Simulation summary

orthorhombic lead(II) chloride by DD-r2SCANH -> calculated maximum bandgap in the neighbourhood of the Fermi energy 5.643 eV, calculated energy separation between the highest filled and lowest empty states 5.643 eV; vs measured: band gap = 4.86 eV (probably a direct gap, at an unstated temperature, from optical spectra, on microcrystals embedded in NaCl)
AlBaLaS4 (P2_1/m) by WC -> calculated maximum bandgap in the neighbourhood of the Fermi energy 1.468 eV, calculated energy separation between the highest filled and lowest empty states 1.468 eV
Ga8P5As3 (P3m1) by r²SCAN -> calculated maximum bandgap in the neighbourhood of the Fermi energy 1.274 eV, calculated energy separation between the highest filled and lowest empty states 1.274 eV
MoSe4W (P-6m2), Ga dopant on a W site (Ga_W), 1/4 substitution by HISS (remark: doubtful) -> calculated maximum bandgap in the neighbourhood of the Fermi energy 0.286 eV, net μ_spin per cell 3 μ_B; vs measured: Mo0.5W0.5Se2 (monolayer, P63/mmc): optical gap = 1.57 eV (monolayer, 300 K, photoluminescence)
CuK2Sb (Cmcm), Cs dopant on a K site (Cs_K), 1/16 substitution by r2SCAN+D3(BJ)-ATM -> calculated maximum bandgap in the neighbourhood of the Fermi energy 1.308 eV, calculated energy separation between the highest filled and lowest empty states 1.308 eV
CaCr2HfO6 (R3), Sn dopant on a Cr site (Sn_Cr) (site 1 of 2), 1/8 substitution by HSE06 -> calculated maximum bandgap in the neighbourhood of the Fermi energy 3.270 eV, calculated energy separation between the highest filled and lowest empty states 0.000 eV, net μ_spin per cell 4 μ_B, largest on-site spin moment 3.085 μ_B
delafossite YCuO2 (R-3m), Si substituting for O, 12.5% Si by HSE06 -> calculated maximum bandgap in the neighbourhood of the Fermi energy 0.908 eV, calculated energy separation between the highest filled and lowest empty states 0.908 eV; vs measured: undoped YCuO2 (phase not stated): optical gap = 3.5 eV
silicon dioxide (Pnnm), Al dopant on a Si site (Al_Si), 1/16 substitution by r2SCAN+D3(BJ)-ATM -> calculated maximum bandgap in the neighbourhood of the Fermi energy 5.407 eV, calculated energy separation between the highest filled and lowest empty states 0.642 eV; vs measured: undoped SiO2 (amorphous, fused silica): band gap = 8.9 eV